Computed values

[r2SCAN] L10 VPt, uniaxially strained by +1% along [001]: density of states within about 0.2 eV of the Fermi energy = 0.627 states/eV per atom, average Fermi velocity = 4.935 10⁵ m/s, ΔE vs. the undeformed cell = 1.678 meV/atom, uniaxial stress (+ tensile, − compressive) = 3.819 GPa
[r2SCAN] GeSi₅C₂ in Pmm2: a-axis length = 3.464 Å, b lattice parameter = 3.472 Å, lattice parameter c = 9.896 Å, theoretical density = 3.308 g/cm^3, mean NN distance = 2.098 Å
[r2SCAN] TiRuRhMg in F4̄3m, lattice fixed to that of TiRuRhIn: electron-phonon coupling strength λ = 0.335, 300 K electron mean free path = 7.750 nm
[PBEsol] AuCuInGaSe₄ in I4̄: incompressibility = 65 GPa
[sX-LDA] Ga₄NP₂Bi in Pmm2: theoretical band gap = 0.00 eV
[r2SCAN] TiIrCdAl in F4̄3m: theoretical density = 10.01 g/cm^3, mean NN distance = 2.734 Å, a-axis length = 6.314 Å, average distance from the Cd site to its 8 nearest neighbors = 2.734 Å
[PET-MAD-S 1.6 (machine-learned potential)] MgCd₃SeTe₃ in P3m1, ε = +1.5% along [112̄0], all other strain components zero: ΔE vs. the undeformed cell = 1.260 meV/atom, uniaxial stress (+ tensile, − compressive) = 0.819 GPa
[PBEsol+D3] AgZnAsO₄ in I4̄ (remark: doubtful: it includes the strain energy of another functional's geometry): heat of formation = -1.06 eV atom⁻¹
[LDA] Cs2Ba2AsSb in P4mm (remark: doubtful): electron band mass = 0.27 m_e
[r2SCAN] Na₄HCl₂Br in P2/m: mh* (harmonic average over directions) = 2.100 m_e
[HSE06] NiIn₂ in Fm3̄m: heat of formation = -0.20 eV atom⁻¹
[PBEsol] HfMoPt₄ in Pmmm (remark: without LO-TO splitting): highest optical phonon frequency at Γ = 196 cm-1
[PET-OMat-S (machine-learned potential)] HfNi2As2 in P-3m1: isotropic shear modulus μ (Hill approximation) = 17.41 GPa, VRH Young's modulus = 50.11 GPa, C11 = 218.6 GPa, C12 = 112.5 GPa, C13 = 97.71 GPa, C33 = 194.3 GPa
[PBEsol] Ga₂Al₄P₃Sb₃ in P3m1 (remark: without LO-TO splitting): highest optical phonon frequency at Γ = 425 cm-1
[HSE06] TiTe₂ in Fd3̄m (remark: without LO-TO splitting): highest optical phonon frequency at Γ = 266 cm-1
[r2SCAN] RbKAgNbO4 in I-4 (remark: doubtful): mh* (harmonic average over directions) = 2.514 m_e
[r²SCAN+D3(BJ)] MoWS4 in P-6m2: Γ-point frequency of the computational cell's topmost phonon branch = 474.4 cm-1
[SevenNet-l3i5 (machine-learned potential)] Cu₂In₂Se₃S in C2, P = 4 GPa: lowest optical phonon frequency at Γ (imaginary shown as negative) = 44.03 cm-1
[PET-OMat-S (machine-learned potential)] Ta₂RhRu in P4/mmm: atomic volume = 16.0 Å3/atom
[PBEsol+DMFT] InGeCrF6 in P3, +1.5% uniaxial strain along [11-20]: theoretical band gap = 1.84 eV
[SevenNet-l3i5 (machine-learned potential)] BaLi₂SiTe₃Se in Cm: isotropic shear modulus μ (Hill approximation) = 10.90 GPa, VRH Young's modulus = 28.86 GPa, Poisson's ratio from the Hill-averaged bulk and shear moduli = 0.323, aggregate compressional wave velocity VP = 3.099 km s⁻¹, vt (polycrystal) = 1.583 km s⁻¹, Debye temperature derived from elastic moduli = 168.8 K
[optPBE-vdW] BeZn₂Te₃ in Imm2: theoretical band gap = 1.63 eV
[LDA] BaCdCu₂P₂ in P3̄m1: heat of formation = -0.44 eV atom⁻¹
[PBEsol] AlTaO₄ in F4̄3m: lowest optical phonon frequency at Γ (imaginary shown as negative) = 48.89 cm-1
[PBEsol] SrMg2H6 in P4/mmm, at 16 GPa: lowest optical phonon frequency at Γ (imaginary shown as negative) = -417.1 cm-1, direction-averaged optical dielectric constant = 4.073, n∞ (orientational average) = 2.018, signed birefringence (nε − nω) = -0.147
[PBEsol] Ca₂PtBi₃ in R32: incompressibility = 48 GPa
[HISS] HfGeSe in P4/nmm: atomic volume = 18.6 Å3/atom [lab value: volume = 18.61 Å³/atom (diffraction)]
[HSE06] YTeO in Cmce: heat of formation = -2.39 eV atom⁻¹
[optB86b-vdW] SnGe₃Si₆ in I4̄m2 (remark: doubtful: it includes the strain energy of another functional's geometry): heat of formation = 0.07 eV atom⁻¹
[PBEsol] CaInAlTe₄ in P4/nbm: atomic volume = 32.0 Å3/atom
[HSEsol] MnRh2Ga in Fm-3m, -0.75% uniaxial strain along [001]: density of states within about 0.2 eV of the Fermi energy = 0.282 states/eV per atom, spin polarisation near the Fermi level = 13.72 %, max. atomic spin moment ms = 4.153 Bohr magnetons, ΔE vs. the undeformed cell = 0.479 meV/atom, uniaxial stress (+ tensile, − compressive) = -1.552 GPa
[vdW-DF3-opt2] K₂Cd₂F₄BrCl in I4mm: heat of formation = -2.19 eV atom⁻¹